First-principles data

When Ga<sub>3</sub>PAsSb [C222<sub>1</sub>, no. 20] is calculated with r2SCAN, the lowest optical phonon at the zone centre (negative if imaginary) is 69.09 cm⁻¹, the mean lattice thermal conductivity at 300 K is 22.95 W/(m K) and the mean lattice thermal conductivity at 300 K with a single isotope of each element is 23.50 W/(m K).
We ran HISS on strontium gold bismuth oxide (Sr<sub>2</sub>AuBiO<sub>6</sub>) [C2/m, no. 12] (+1.6% biaxial strain in the (010) plane) and found that its theoretical band gap is 3.61 eV.
We ran HSE06 on CaNiLiGa intermetallic [R3m, no. 160] (on the lattice of SrNiLiGa) and found that its density of states within about 0.2 eV of the Fermi level is 0.585 states/eV per atom.
We ran PBEsol on calcium lanthanum titanium oxide (CaLa<sub>2</sub>TiO<sub>6</sub>) [C2/m, no. 12] and found that its bulk modulus is 141 GPa.
When Ti2V [P-3m1] is calculated with SCAN (remark: doubtful: it includes the strain energy of another functional's geometry), the energy of formation is 0.12 eV/atom.
We ran PBEsol on SrSb2SnO6 [R3] (+3% uniaxial strain along [0001]) and found that its lowest optical phonon at the zone centre (negative if imaginary) is 58.03 cm⁻¹, its mean electronic relative permittivity is 4.127, its long-wavelength refractive index (mean over directions) is 2.031 and its birefringence (extraordinary less ordinary index) is -0.057.
We ran rVV10 on CuBO<sub>2</sub> [C2/c, no. 15] and found that its highest zone-centre vibration of the computed cell is 1184 cm⁻¹.
We ran PBEsol on strontium tin selenide (SrSn<sub>2</sub>Se<sub>3</sub>) [P-3m1, no. 164] and found that its volume is 27.9 Å³/atom.
When Ca4PBr5 [C2/m] is calculated with HSE06, the bulk modulus is 21 GPa.
We ran AFQMC on thallium aluminum fluoride (TlAlF<sub>4</sub>) [P4/mmm, no. 123] and found that its cohesive energy is 4.776 eV/atom.
We ran PET-OMat-S (machine-learned potential) on ordered Mg<sub>0.5</sub>Zn<sub>0.5</sub>S<sub>0.75</sub>Te<sub>0.25</sub> [Amm2, no. 38] and found that its lowest optical phonon at the zone centre (negative if imaginary) is 49.72 cm⁻¹.
We ran HSE06 on Cu<sub>3</sub>TaS<sub>3</sub>Te [R3m, no. 160] and found that its theoretical band gap is 2.43 eV.
We ran r2SCAN on BaCdCu<sub>2</sub>Zn intermetallic [F222, no. 22] and found that its volume is 21.7 Å³/atom.
When BaHN [I4mm, no. 107] is calculated with LDA, the theoretical band gap is 1.49 eV.
We ran PBEsol on LaNi<sub>3</sub>Cu<sub>2</sub> intermetallic [P6/mmm, no. 191] and found that its density of states within about 0.2 eV of the Fermi level is 0.578 states/eV per atom, its Drude plasma energy (mean over directions) is 3.738 eV, its Drude plasma energy (in the basal plane) is 3.179 eV, its Drude plasma energy (along c) is 4.660 eV, its resistivity times mean free path, ρλ (mean over directions) is 13.58 10⁻¹⁶ Ω m² and its resistivity times mean free path, ρλ (in the basal plane) is 16.14 10⁻¹⁶ Ω m².
We ran r2SCAN on W3ZrTi2N6 [P4/mmm] and found that its density is 11.13 g/cm³, its mean distance to the nearest neighbour is 2.122 Å, its lattice constant a is 3.070 Å, its lattice constant c is 13.02 Å and its mean distance from the W site to its 6 nearest neighbours is 2.171 Å.
We ran MACE-MPA-0 (machine-learned potential) on ScPtAs [F-43m] and found that its lowest optical phonon at the zone centre (negative if imaginary) is 151.3 cm⁻¹.
We ran HISS on tantalum niobium molybdenum carbide (Ta<sub>4</sub>NbMoC<sub>3</sub>) [P3m1, no. 156] and found that its volume is 13.4 Å³/atom.
We ran r²SCAN+D3(BJ)-ATM on stibnite-type Bi<sub>2</sub>S<sub>3</sub> (-0.8% uniaxial strain along [001]) and found that its volume is 25.1 Å³/atom. When unstrained Bi2S3 (Pnma) is measured, the volume is 25.11 Å³/atom (diffraction).
When TeO<sub>2</sub> [Fdd2, no. 43] is calculated with HSE06 (remark: doubtful: two programs disagree under PBEsol), the lattice constant c is 4.556 Å.
When CaZnAl intermetallic [C2/m, no. 12] is calculated with PBEsol (remark: without LO-TO splitting), the top optical phonon is 287 cm-1.
We ran r2SCAN on yttrium aluminum fluoride (YAlF<sub>6</sub>) [Fm-3m, no. 225] (+3% biaxial strain in the (001) plane, other dimensions held) and found that its theoretical band gap is 7.86 eV.
When LaOH [F-43m, no. 216] is calculated with r²SCAN+D3(BJ), the energy of formation is -2.43 eV/atom.
We ran r2SCAN on wurtzite InSb and found that its lattice constant a is 4.623 Å, its lattice constant c is 7.610 Å, its density is 5.578 g/cm³, its mean distance to the nearest neighbour is 2.836 Å, its shortest distance from In to its first shell of neighbours is 2.836 Å and its longest distance from In to its first shell of neighbours is 2.846 Å. Measurements on InSb (P63mc) find a = 4.571, c = 7.522 Å (nanostructure, X-ray diffraction). Measurements on InSb (zincblende, F-43m) find a density of 5.8 g/cm³ (300 K).
When Zn<sub>2</sub>HgPI<sub>3</sub> [Pm, no. 6] is calculated with PET-OMAD-S (machine-learned potential), the energy of formation is -0.46 eV/atom.
When Cu<sub>2</sub>ScInS<sub>3</sub>Te [P1, no. 1] is calculated with r2SCAN, the mean electron mass is 0.34 m_e.
We ran PBEsol on Zr<sub>3</sub>Pt<sub>6</sub>Fe<sub>2</sub>Co intermetallic [C2/m, no. 12] and found that its mean distance from the Pt site to its 12 nearest neighbours is 2.770 Å.
When ordered VTa<sub>0.5</sub>Nb<sub>0.5</sub>C<sub>2</sub> [Pmmm, no. 47] is calculated with HSE06, the energy of formation is -0.56 eV/atom.
When chalcopyrite CuGaSe<sub>2</sub> (at 1 GPa) is calculated with HSE06, the theoretical band gap is 1.43 eV. Experimentally, CuGaSe2 (I-42d) at ambient pressure has a band gap of 1.65 eV (optical absorption).
When Mg<sub>2</sub>Pd<sub>2</sub>Ga intermetallic [Immm, no. 71] is calculated with BEEF-vdW, the volume is 18.1 Å³/atom.
We ran PBEsol on ordered K<sub>1.5</sub>Na<sub>0.5</sub>S<sub>2</sub>O<sub>5</sub> [Pm, no. 6] (remark: doubtful: the cell and its end members may not have kept one structure) and found that its energy of mixing from K2S2O5 and Na2S2O5 in the P21/m structure is 4.578 meV/atom.
We ran HISS on ordered CdSn<sub>0.5</sub>Si<sub>0.5</sub>N<sub>2</sub> [I-4, no. 82] (on the lattice of Zn2SnSiN4) and found that its theoretical smallest direct gap is 3.476 eV.